First-principles data

- ordered FrNa0.5Li0.5Se (space group P-4m2, no. 115): PET-MAD-S 1.6 (machine-learned potential) formation enthalpy -1.25 eV per atom
- CaPd3Ge (space group Imma): vdW-DF-cx N(E) within ~0.2 eV of E_F 0.426 states/eV per atom
- ordered Ga0.75Al0.25Se0.75S0.25 (space group P3m1, no. 156), at 1.5 GPa: HSE06+D3(BJ) calculated band gap E_g 1.64 eV
- C24H28N2O4 (space group C2/c, no. 15), at 1 GPa: PET-OMAD-S+D3(BJ) (machine-learned potential) atomic volume 8.1 Å3/atom [observed: C24H28N2O4 (C2/c) at ambient pressure: volume 9.47 Å³/atom (173 K, diffraction)]
- Pb3ZrTiSnO9 (space group Cm): AM05 hole conductivity effective mass (directional harmonic mean) 0.718 m_0
- Bi3 S3 Sb1 Te3 (space group Pm, no. 6): rev-vdW-DF2 calculated band gap E_g 0.37 eV
- O6 Ta2 Ti1 (space group Cm, no. 8): r²SCAN formation enthalpy -3.07 eV per atom
- Ag1 Au2 Co3 Sb6 (space group R-3, no. 148): r²SCAN N(E) within ~0.4 eV of E_F 0.619 states/eV per atom